Calculated properties

Calculations on wurtzite GaSb (space group P63mc) (ε_biax = +1% in the (0001) plane) with PET-OMAD-S+D3(BJ) (machine-learned potential) yield a ΔE vs. the undeformed cell of 2.035 meV atom⁻¹ and an average of the two in-plane principal stresses (tension taken as positive) of 1.156 GPa.
With PBE, we obtain for Si2GeSb4 (space group P21/m) a ΔEf of 0.3 eV per atom.
With HSE06@PBE, we obtain for YAH (YAlO3) a calculated direct gap Eg,dir of 5.742 eV.
With non-SCC DFTB (tight binding), we obtain for high quartz (SiO2) (ε_biax = +2% in the (11-20) plane) a ΔE vs. the undeformed cell of 7.065 meV atom⁻¹ and an average of the two in-plane principal stresses (tension taken as positive) of 4.353 GPa.
With PW91, we obtain for CaAuAs (space group P63/mmc) (ε_biax = +1% in the (10-10) plane) a calculated bandgap energy of 0.0 eV.
Calculations on Pt2AgZn (space group Pmmm) (ε_biax = +2% in the (100) plane) with WC yield a calculated bandgap energy of 0.0 eV.
Calculations on Y2LuScO6 (space group P-6m2) with PBEsol yield a second-order elastic constant C13 of 99.36 GPa, a second-order elastic constant C33 of 219.9 GPa, a second-order elastic constant C44 of 75.19 GPa, a Poisson's ratio (Voigt–Reuss–Hill average) of 0.309, a polycrystalline longitudinal elastic wave velocity vl of 6.465 km/s and a transverse wave speed cT in a polycrystalline solid of 3.396 km/s.
Calculations on SnSi2O6 (space group C2) (+1.2% biaxial strain in the (100) plane) with HSE06@PBE yield a calculated direct gap Eg,dir of 5.407 eV.
With PBEsol, we obtain for ZrMoN2 (space group P-6m2) a density of states within about 0.2 eV of the Fermi energy of 0.260 states/eV per atom and an average band velocity magnitude at EF of 2.419 10⁵ m/s.
With AM05, we obtain for Nb6WC2N5 (space group P3m1) (+1.5% biaxial strain in the (0001) plane) a density of states within about 0.4 eV of the Fermi energy of 0.305 states/eV per atom.
With HSEsol, we obtain for a sheet of Sc2Se2Te (in-plane εxx = εyy = +1.2%) an electron affinity of 4.5 eV.
With rev-vdW-DF2, we obtain for Si3C2Ge (space group Imm2) a ΔEf of 0.1 eV per atom.
Calculations on In2Ga3Al3N8 (space group Cm) (+0.5% uniaxial deformation along [001]) with PBE yield a calculated bandgap energy of 1.3 eV.
With PBEsol, we obtain for Gd2TiN3 (space group Immm) a density of states within about 0.2 eV of the Fermi energy of 0.290 states/eV per atom, a spin polarization near the Fermi level of -28.55 % and a maximum spin magnetic moment on a single atom of 6.755 Bohr magnetons.
Calculations on Sb2B3N5 (space group R3m) (+1% uniaxial strain along [0001]) with PBEsol yield a mean transverse normal strain of -0.029 %.
With PBE, we obtain for Ba2CdB6O12 (space group R-3) (+4.5% shear strain between [1-100] and [0001]) a ΔE vs. the undeformed cell of 0.869 meV atom⁻¹ and a stress in shear of 0.455 GPa.
With PBE+D3(BJ), we obtain for Ca4BiI5 (space group I4/mmm) a mean atomic volume of 41 Å^3/atom.
With rev-vdW-DF2, we obtain for InS (space group P63/mmc) (with the lattice vectors of InSe) a Hill shear modulus of 9.32 GPa, a modulus of elasticity (Hill average) of 20.76 GPa, a second-order elastic constant C11 of 50.77 GPa, a second-order elastic constant C12 of 9.66 GPa and a second-order elastic constant C13 of 0.44 GPa.
With PET-OMat-S (machine-learned potential), we obtain for CaSc2Si2O8 (space group P-3c1) (-1.6% biaxial strain in the (0001) plane) a mean atomic volume of 15 Å^3/atom.
With PBE, we obtain for PtV2P2Br2 (space group C2/m) (+2% uniaxial deformation along [100]) a unit cell dimension a of 12.95 Å, a lattice constant b of 3.444 Å, a unit-cell parameter c of 6.220 Å, a crystal density of 6.429 g/cm^3, an avg. NN distance rNN of 2.419 Å and a minimum first-shell distance around V of 2.314 Å.
With PBEsol, we obtain for HfSnGe2O8 (space group Cmm2) (ε_biax = +2.25% in the (001) plane) a unit cell dimension a of 6.645 Å, a lattice constant b of 6.684 Å, a unit-cell parameter c of 6.043 Å, a crystal density of 7.058 g/cm^3, an avg. NN distance rNN of 1.932 Å and a minimum first-shell distance around Ge of 1.896 Å.
Calculations on WMo (space group R-3m) with RPBE yield a mean atomic volume of 17 Å^3/atom.
With rSCAN, we obtain for Cu2Cd3P10 (space group R3m) (remark: doubtful) a hole effective mass mh* harmonically averaged over directions of 0.329 m_e.
Measurements on KInP2S7 (C2) find a volume of 24.74 Å³/atom (diffraction). Calculations on KInP2S7 (space group C2) with PET-OMat-S (machine-learned potential) yield a mean atomic volume of 28 Å^3/atom.
Calculations on AlB2As3 (space group P3m1) (biaxially strained by +1.6% in the (0001) plane, cell otherwise fixed) with r2SCAN+rVV10 yield a density of states within about 0.4 eV of the Fermi energy of 0.199 states/eV per atom, a ΔE vs. the undeformed cell of 8.438 meV atom⁻¹ and an average of the two in-plane principal stresses (tension taken as positive) of 4.719 GPa.
With HSEsol, we obtain for GeSiO4 (space group P63) (ε_biax = -1.5% in the (0001) plane) a calculated bandgap energy of 6.1 eV.
With PBE, we obtain for fluorite-type PtGa2 (space group Fm-3m) a second-order elastic constant C44 of 23.45 GPa.
With GLLB-SC, we obtain for a sheet of ScBiSb2S6 a hole effective mass mh* harmonically averaged over directions of 1.045 m_e.
Calculations on AlIn2N3 (space group P3m1) with PBE+D3(BJ) yield a calculated bandgap energy of 0.0 eV.
Calculations on LaGaO3 (space group Imma) with PBE (remark: doubtful) yield a hole effective mass mh* harmonically averaged over directions of 1.536 m_e.
With PET-OMAD-S (machine-learned potential), we obtain for Si5C3Ge2 (space group R3m) (+2.25% shear strain between [0001] and [1-100]) a ΔE vs. the undeformed cell of 1.291 meV atom⁻¹ and a stress in shear of 1.347 GPa.
With MACE-MPA-0 (machine-learned potential), we obtain for In2GaAl2P5 (space group Cm) (ε_biax = +2.25% in the (100) plane) a ΔE vs. the undeformed cell of 10.69 meV atom⁻¹ and an average of the two in-plane principal stresses (tension taken as positive) of 3.236 GPa.